Calculated properties

cubic AlCuAgNi (F4̄3m); GGA-PBE; mean atomic volume: 13.6 Å³/atom
InS, 2D sheet, uniaxial strain of +2.4% parallel to the shortest primitive vector, no Poisson relaxation; r²SCAN; electron affinity (EA): 4.44 eV
cubic TiSrO₃ (Pm3̄m); r2SCAN+D3(BJ); min. optical phonon freq. at Γ (imag. as negative): -50.13 cm⁻¹
tetragonal SnPbCs₂Cl₆ (P4/mmm); HSE06@PBE; theoretical smallest valence-to-conduction band gap at the same k-point: 2.132 eV
cubic RbF (Fm3̄m); DFT-LDA; mean atomic volume: 20.4 Å³/atom; vs observed: volume = 22.43 Å³/atom (diffraction)
Cu3AsS4 (P-43m); r²SCAN; crystal density: 3.612 g/cm^3; mean NN distance: 2.264 angstrom; unit-cell edge length a: 5.657 angstrom; As-site bond length averaged over the 4 nearest neighbours: 2.197 angstrom; vs observed: Cu3AsS4 (enargite, Pmn21): density = 4.5 g/cm³ (specific gravity)
monoclinic PdVPt₂Ge₂Si₂ (Pm); MACE-MPA-0 (machine-learned potential); mean atomic volume: 15.6 Å³/atom
lonsdaleite Si; GFN1-xTB (tight binding); mean atomic volume: 22.0 Å³/atom; vs observed: Si (Fd-3m): volume = 20.02 Å³/atom (diffraction)
CrAsSe₄, 2D sheet, under an in-plane biaxial strain of +1.5%; DFT-LDA; net magnetic moment μ: 0.30 μB/atom
Re₂Mo₂WS₁₀, 2D sheet, under an in-plane biaxial strain of +3.6%; GGA-PBE; energy difference ΔE with respect to the unstrained lattice: 34.06 meV per atom; mean normal membrane stress (tension positive): 4.845 N/m
L12 PdFe₃ (Pm3̄m), optimized at 3 GPa from an initial P4/mmm cell; LAK (remark: doubtful: it includes the strain energy of another functional's geometry); enthalpy with the Pm3̄m phase taken as zero: 0.02 meV per atom
orthorhombic In₄Au (Ccce), (010) biaxial strain, ε = -2%; GGA-PBEsol (remark: doubtful); energy difference ΔE with respect to the unstrained lattice: 4.342 meV per atom
orthorhombic TiZr₂SiO₈ (Cmm2); rigid-ion Morse (force field) (remark: without LO-TO splitting); maximum zone-center phonon frequency (no LO-TO splitting): 987 cm⁻¹
trigonal HgCdTe₂ (P3m1); GGA-PBEsol; crystal density: 6.846 g/cm^3; mean NN distance: 2.816 angstrom; unit-cell edge length a: 4.596 angstrom; lattice parameter c: 7.533 angstrom; Hg-site bond length averaged over the 4 nearest neighbours: 2.821 angstrom
monoclinic Ni₄WNb₃Si₄ (Pm), (001) biaxial strain, ε = -1.6%; GGA-PBEsol; longest Nb–X distance (X = first-shell neighbor): 3.448 angstrom; strain component in the direction normal to (001): 1.585 %
Tl2InI3 (Cmmm), at 3 GPa; MACE-MPA-0 (machine-learned potential); mean atomic volume: 34.3 Å³/atom
trigonal Al₃PAsSb (P3m1); r²SCAN; polycrystalline shear wave velocity: 3.425 km/s; Θ_D (elastic): 392.1 K
tetragonal GeZrSi₂O₈ (I4̄m2); GGA-PBEsol; mean atomic volume: 10.2 Å³/atom
W4SeS7 (Cm); GFN1-xTB (tight binding); theoretical VBM–CBM gap: 1.73 eV
TaS2, sheet, +4% biaxial strain in its plane; GGA-PBEsol (remark: without LO-TO splitting); maximum zone-center phonon frequency (no LO-TO splitting): 383 cm⁻¹
Cr2MnPt3Ni2 (Cmmm); GGA-PBEsol (remark: not the ground state; doubtful); net magnetic moment μ: 1.12 μB/atom
hexagonal Co₆TaW (P6̄m2); r²SCAN; net magnetic moment μ: 0.37 μB/atom
1T-TiSe₂, at a pressure of 1.5 GPa; r2SCAN+D3(BJ) (remark: without LO-TO splitting); maximum zone-center phonon frequency (no LO-TO splitting): 321 cm⁻¹
rhombohedral Al₄P₃Sb (R3m), [0001] axis strained uniaxially by -1%; GFN1-xTB (tight binding); energy difference ΔE with respect to the unstrained lattice: 0.820 meV per atom; uniaxial stress σ (positive in tension): -1.172 GPa